Simulation summary

Crystal & Symmetry & Case & Functional & Remark & Result & experiment \\
\hline
monoclinic Hf$_2$Ti$_3$NbN$_6$ & C2/m & biaxial ε$_∥$ = -2%, (001) plane & DFT (PBEsol) & - & electronic density of states near the Fermi level (within about 0.4 eV) 0.384 states/eV per atom; strain energy E$_s$ 17.76 meV/atom; mean in-plane normal stress in the tension-positive convention -14.13 GPa & - \\
TiCo & P-6m2 & - & DFT (PBEsol) & - & a-axis length 2.821 Å; crystallographic density D$_x$ 6.849 g/cm3; average nearest-neighbor distance 2.486 Å & - \\
gamma′-Ni$_3$Al & - & - & AM05 & doubtful: the smearing may have much effect on the result & net magnetic moment μ 0.00 μB/atom & saturation moment per atom = 0.0563 μB (magnetization measurement) \\
monoclinic Fe$_7$Co$_6$Ni & P2/m & biaxial ε$_∥$ = -1%, (001) plane & DFT (PBE) & - & net magnetic moment μ 2.20 μB/atom & - \\
MgZnSi2O6 & R3 & - & DFT (PBEsol) & - & lowest zone-center optical phonon frequency (negative if imaginary) 150.0 cm⁻¹ & - \\
orthorhombic ordered NiGe$_{0.5}$Si$_{0.5}$ & Pmc2$_1$ & +3% (001) biaxial strain, out-of-plane dimension fixed & WC & - & electronic density of states near the Fermi level (within about 0.2 eV) 0.331 states/eV per atom; strain energy E$_s$ 23.33 meV/atom; mean in-plane normal stress in the tension-positive convention 8.831 GPa & - \\
orthorhombic NbPSe & Immm & ε_[010] = +2%, uniaxial & PET-MAD-S 1.6 (machine-learned potential) & - & cell volume per atom 17.6 A^3/atom & unstrained NbPSe (Immm): volume = 17.15 Å³/atom (diffraction) \\
hcp Sc & P6$_3$/mmc & - & MACE-MPA-0 (machine-learned potential) & without LO-TO splitting & highest Γ-point phonon frequency 224 cm⁻¹ & highest zone-centre phonon = 230.5 cm⁻¹ (inelastic neutron scattering) \\